Ti2B (space group C2/m, #12) / mBEEF / V/N 12.9 Å³ per atom
ZnHgGeTe4 (space group C2) / PBEsol / V/N 30.4 Å³ per atom
Y2CoAg (space group P4/mmm) / PBEsol / V/N 20.4 Å³ per atom
KAuSeS (space group I4/m) / HSE06 / V/N 27.1 Å³ per atom
Hf3Ta3W2C8 (space group P2/m, #10) / MACE-MPA-0 (machine-learned potential) / V/N 11.4 Å³ per atom
Co2Ni7 (space group P-31m) / EAM (force field) / V/N 11.0 Å³ per atom
Fe7Co (space group P-6m2) / r2SCAN / V/N 9.9 Å³ per atom
Pb8Sn2Se6Te3S (space group Pm, #6) / PBEsol / V/N 29.2 Å³ per atom
Rb2VF5 (space group Immm, #71) / CHGNet 0.3.0 (machine-learned potential) / V/N 19.3 Å³ per atom
Y3Cu3AlIn2 (space group Amm2) / PET-OMat-S (machine-learned potential) / V/N 20.5 Å³ per atom
Mg6ZnHgSe6Te2 (space group Cm, #8) / PET-OMAD-S (machine-learned potential) / V/N 27.5 Å³ per atom
RuNi4 (space group I4/m, #87) / r2SCAN / V/N 11.0 Å³ per atom
Au6Sn2Bi3Sb (space group Amm2, #38) / HSE06 / V/N 24.5 Å³ per atom
vanadium disulfide (VS2) (space group P42/mnm, #136) / PBEsol / V/N 16.7 Å³ per atom
Zr3VN4 (space group Pm-3m, #221) / r2SCAN (remark: not the ground state) / V/N 11.6 Å³ per atom
Mg3SnSTe2Se (space group Cm, #8) / PBEsol / V/N 23.9 Å³ per atom
TaHf2S4Se2 (space group Cm, #8) / r2SCAN+rVV10 / V/N 22.3 Å³ per atom
Ta2W5 (space group R-3m, #166) / r2SCAN / V/N 16.4 Å³ per atom
Hf2Ni2AlSb (space group I-42d) / PET-OMat-S (machine-learned potential) / V/N 18.1 Å³ per atom
CeTeCl (space group P4/nmm, #129) / SevenNet-l3i5 (machine-learned potential) / V/N 27.8 Å³ per atom
silver selenate (Ag2SeO4) (space group Fddd, #70) / MACE-MPA-0 (machine-learned potential) (remark: doubtful: it relaxed to a cell whose proportions differ from the given one's by over 8%) / V/N 15.8 Å³ per atom; vs measured: volume 14.60 Å³/atom (diffraction)
K2Sn3Te5 (space group C2/m, #12) / r2SCAN / V/N 37.8 Å³ per atom
Ti2VTa2C5 (space group Cm, #8) / PBEsol / V/N 10.1 Å³ per atom
KHfCl3 (space group P63/mmc) / r2SCAN / V/N 25.8 Å³ per atom
TiTa4W5 (space group P4/mmm, #123) / PET-MAD-S 1.6 (machine-learned potential) / V/N 16.7 Å³ per atom
Ti4Au4Al3Tl (space group P-43m, #215) / HISS / V/N 19.0 Å³ per atom
La4GaSb (space group C2/c, #15) / r2SCAN+SOC / V/N 31.6 Å³ per atom
BaLa2Se3 (space group P-3m1, #164) / PBEsol / V/N 29.4 Å³ per atom
MgZrPd2 (space group Fm-3m, #225) / PBEsol / V/N 17.0 Å³ per atom
CaCoMnGe2 (space group I-4m2, #119) / PET-OMat-S (machine-learned potential) / V/N 17.1 Å³ per atom
Hf2CN4 (space group P-3m1, #164) / HSE06 / V/N 12.3 Å³ per atom
SnHg3Mg4S6Te2 (space group I4mm, #107) / r2SCAN / V/N 23.5 Å³ per atom